First-principles data

When BaMg2P2 in I4/mmm is calculated with PET-OMAD-S (machine-learned potential), the elastic stiffness coefficient c44 is 15.26 GPa, the ν (Hill average) is 0.244, the polycrystalline P-wave velocity is 4.864 km/s, the polycrystalline transverse sound velocity is 2.830 km/s and the θ_D^el is 326.7 K. When TiTaWPt in F-43m is calculated with DFT-HSE06, the elastic stiffness coefficient c44 is 106.0 GPa, the ν (Hill average) is 0.316, the polycrystalline P-wave velocity is 4.879 km/s, the polycrystalline transverse sound velocity is 2.529 km/s and the θ_D^el is 334.2 K. Experimentally, CuGaTe2 (I-42d) has a longitudinal speed of sound of 3.985 km/s (polycrystal, ultrasonic pulse-echo), a transverse speed of sound of 2.12 km/s (by ultrasonic pulses) and a Debye temperature of 226 K (chalcopyrite, calorimetric, 0 K value, low-temperature specific heat). When chalcopyrite CuGaTe2 in I-42d is calculated with DFT-PBEsol, the elastic stiffness coefficient c44 is 35.50 GPa, the highest phonon frequency at q = 0 for the cell used in the calculation is 205.1 cm-1, the ν (Hill average) is 0.295, the polycrystalline P-wave velocity is 3.902 km/s, the polycrystalline transverse sound velocity is 2.102 km/s and the θ_D^el is 233.4 K. We ran MACE-MPA-0 (machine-learned potential) on Na2CdGeS4 in I-4 and found that its elastic stiffness coefficient c44 is 16.13 GPa, its ν (Hill average) is 0.366, its polycrystalline P-wave velocity is 3.691 km/s, its polycrystalline transverse sound velocity is 1.697 km/s and its θ_D^el is 192.9 K. When Mg2IrPtCu4 in I4/mmm is calculated with SevenNet-l3i5 (machine-learned potential), the elastic stiffness coefficient c44 is 80.94 GPa, the ν (Hill average) is 0.317, the polycrystalline P-wave velocity is 4.558 km/s, the polycrystalline transverse sound velocity is 2.360 km/s and the θ_D^el is 325.9 K. We ran PET-OMAD-S (machine-learned potential) on La2Ge2Se in R-3m and found that its elastic stiffness coefficient c44 is 35.89 GPa, its ν (Hill average) is 0.399, its polycrystalline P-wave velocity is 3.530 km/s, its polycrystalline transverse sound velocity is 1.450 km/s and its θ_D^el is 166.6 K. We ran PET-OMat-S (machine-learned potential) on SrSnSO6 in P312 and found that its elastic stiffness coefficient c44 is 43.68 GPa, its ν (Hill average) is 0.274, its polycrystalline P-wave velocity is 6.155 km/s, its polycrystalline transverse sound velocity is 3.436 km/s and its θ_D^el is 481.3 K. When Ba2Co2OSe2F2 in I4/mmm is calculated with DFT-HSE06, the elastic stiffness coefficient c44 is 35.60 GPa, the maximum local spin moment is 2.630 μ_B, the ν (Hill average) is 0.282, the polycrystalline P-wave velocity is 4.394 km/s, the polycrystalline transverse sound velocity is 2.423 km/s and the θ_D^el is 301.2 K. We ran MACE-MPA-0 (machine-learned potential) on Hf3C2N in P-3m1 and found that its elastic stiffness coefficient c44 is 191.0 GPa, its ν (Hill average) is 0.217, its polycrystalline P-wave velocity is 6.369 km/s, its polycrystalline transverse sound velocity is 3.830 km/s and its θ_D^el is 547.6 K. When As2CuO4 in P4/ncc is calculated with SevenNet-0 (machine-learned potential) (remark: not the ground state), the elastic stiffness coefficient c44 is 9.02 GPa and the ν (Hill average) is 0.358. We ran WC on Sr2Sn in Fm-3m and found that its elastic stiffness coefficient c44 is 13.66 GPa, its ν (Hill average) is 0.247, its polycrystalline P-wave velocity is 3.520 km/s, its polycrystalline transverse sound velocity is 2.041 km/s and its θ_D^el is 194.7 K. When Cd2Hg3Zn3Se8 in P3m1 is calculated with DFT-PBEsol, the elastic stiffness coefficient c44 is 15.22 GPa, the ν (Hill average) is 0.356, the polycrystalline P-wave velocity is 3.435 km/s, the polycrystalline transverse sound velocity is 1.624 km/s and the θ_D^el is 183.3 K.